DFT results

compound & symmetry & system & functional & remark & result & lab value \\
\hline
monoclinic Li$_5$AsO$_5$ & No. 12 & - & HSE & - & theoretical direct band gap 5.106 eV & - \\
BaSb3 & P21/c & at 4 GPa & r²SCAN & doubtful: the cell's symmetry or starting geometry may have kept it from a lower structure & mean atomic volume 31.5 Å³ per atom & - \\
B2 TiRu & Pm-3m & -0.5% uniaxial strain along [111] & HSE & - & mean atomic volume 14.2 Å³ per atom & unstrained TiRu (Pm-3m): volume = 14.42 Å³/atom (diffraction) \\
cubic Ir$_7$Pb & No. 225 & - & r²SCAN & - & enthalpy of formation 0.24 eV per atom & - \\
monoclinic Ga$_3$Al$_2$As$_4$Sb & No. 8 & - & GGA-PBEsol & - & enthalpy of formation -0.30 eV per atom & - \\
tetragonal ZrPd$_5$In & No. 123 & - & MACE-MPA-0 (machine-learned potential) & - & enthalpy of formation -0.60 eV per atom & - \\
orthorhombic Ti$_3$Ru$_3$IrPt$_2$Sn$_3$ & No. 44 & uniaxially strained by +2.25% along [100], zero transverse strain & GGA-PBEsol & - & E$_{strain}$ 6.787 meV/atom; axial stress under uniaxial loading (tensile positive) 6.088 GPa & - \\
α-WB & I41/amd & - & r2SCAN+rVV10 & - & mean atomic volume 10.3 Å³ per atom & volume = 10.27 Å³/atom (diffraction) \\
triclinic Sc$_2$HfZr$_2$Co$_2$ & No. 1 & - & r²SCAN & - & a 5.781 angstrom; unit-cell parameter b 6.616 angstrom; unit-cell parameter c 7.904 angstrom; ρ 6.954 g/cm³; mean NN distance 2.579 angstrom; shortest bond length from Zr to its first coordination sphere 2.517 angstrom & - \\
trigonal TlNiInF$_6$ & No. 149 & fixed TlNiGaF$_6$ cell & HSE & - & largest single-site spin moment (m$_{max}$) 1.771 μ_B & - \\
kesterite CdCu$_2$GeSe$_4$ & No. 82 & - & HSE & - & absorption edge at α = 10 μm⁻¹ 2.113 eV; R at 589 nm 27.67 %; n at 589 nm 3.146; extinction coefficient at 589 nm 0.457; n at 193 nm 2.576; extinction coefficient at 193 nm 1.687 & - \\
monoclinic As$_4$Te$_3$S$_3$ & No. 8 & - & r2SCAN+D4 & doubtful & CBM effective mass 0.28 m₀ & - \\
orthorhombic Ga$_3$As$_2$Sb & No. 71 & - & MACE-MPA-0 (machine-learned potential) & - & mean atomic volume 20.6 Å³ per atom & - \\
tetragonal Pb$_2$TiO$_3$F$_2$ & No. 129 & - & r²SCAN & - & CBM effective mass 0.92 m₀ & - \\
tetragonal tungsten trioxide & No. 113 & ε$_{biax}$ = +1% in the (110) plane & HSE & - & mean atomic volume 14.1 Å³ per atom & unstrained WO3 (P21/c): volume = 13.22 Å³/atom (diffraction) \\
orthorhombic Ta$_2$NbWSe$_8$ & No. 25 & ε$_{biax}$ = +3% in the (010) plane & r2SCAN+rVV10 & - & maximum distance from Ta to its first-shell neighbors 2.635 angstrom; perpendicular strain ε$_⊥$ along the (010) normal -0.953 % & - \\
Re2SSe3 & P3m1 & - & rev-vdW-DF2 & doubtful: it relaxed to a cell whose proportions differ from the given one's by over 8% & density of states within about 0.2 eV of the Fermi energy 0.856 states/eV per atom; VRH shear modulus G 24.80 GPa; E$_{Hill}$ 62.70 GPa; elastic stiffness constant C$_{11}$ 97.31 GPa; elastic stiffness constant C$_{12}$ 3.07 GPa; elastic stiffness constant C$_{13}$ 34.50 GPa & - \\
trigonal MoTa$_3$Co$_7$Cu & No. 156 & - & PET-OMat-S (machine-learned potential) & - & elastic stiffness constant C$_{44}$ 63.79 GPa; Poisson's ratio from the Hill-averaged bulk and shear moduli 0.317; v$_L$ (polycrystal) 5.173 km s⁻¹; S-wave velocity of the polycrystalline material 2.679 km s⁻¹; elastic Debye temperature θ$_D$ 383.5 K & - \\
cubic Ta$_2$MoOs & No. 225 & - & r²SCAN & - & compression modulus 280 GPa & - \\
trigonal AlBN$_2$ & No. 156 & ε$_{biax}$ = +0.75% in the (0001) plane & PBE0 & - & theoretical direct band gap 7.249 eV & - \\
monoclinic Ba$_2$SnTe$_3$ & No. 15 & - & AM05 & doubtful: it includes the strain energy of another functional's geometry & enthalpy of formation -1.32 eV per atom & - \\
tetragonal Cu$_2$GaAsSe$_4$ & No. 82 & - & r²SCAN & - & CBM effective mass 0.51 m₀ & - \\
PtCu & C2 & - & EAM (force field) & - & mean atomic volume 12.8 Å³ per atom & - \\
monoclinic Ba$_3$Al$_2$GeSi & No. 15 & - & optPBE-vdW & - & enthalpy of formation -0.51 eV per atom & - \\
Ge2Si7C & Imm2 & - & GGA-PBEsol & - & mean atomic volume 18.4 Å³ per atom & - \\
orthorhombic Ta$_3$NbC$_4$ & No. 42 & fixed NbW$_3$C$_4$ cell & r²SCAN & - & mean NN distance 2.214 angstrom; average nearest-neighbor distance at the 6-coordinate Ta site 2.216 angstrom & - \\
orthorhombic SnGe$_2$SSe$_2$ & No. 44 & - & GGA-PBEsol & - & theoretical energy band gap 0.00 eV & - \\
trigonal YHfTaO$_6$ & No. 163 & - & GGA-PBEsol & - & enthalpy of formation -3.40 eV per atom & - \\
ScCu2Zn & Pm-3m & - & PET-OMAD-S (machine-learned potential) & - & enthalpy of formation -0.20 eV per atom & - \\
cubic Sc$_3$As$_4$ & No. 220 & - & GGA-PBEsol & - & enthalpy of formation -0.97 eV per atom & - \\
ilmenite-type zinc metastannate & No. 148 & - & DFT-LDA & doubtful: it includes the strain energy of another functional's geometry & enthalpy of formation -1.84 eV per atom & - \\
orthorhombic lithium metasilicate & No. 36 & uniaxial strain ε = +3.6% along [010] & PET-MAD-S 1.6+D3(BJ) (machine-learned potential) & - & E$_{strain}$ 4.684 meV/atom; axial stress under uniaxial loading (tensile positive) 4.303 GPa & - \\